C4H10Cl4MoO2 (Cc): theory against experiment

Volume: lab: 12.71 Å³/atom (100 K, diffraction) | calculated: r2SCAN+rVV10 12.34 Å³/atom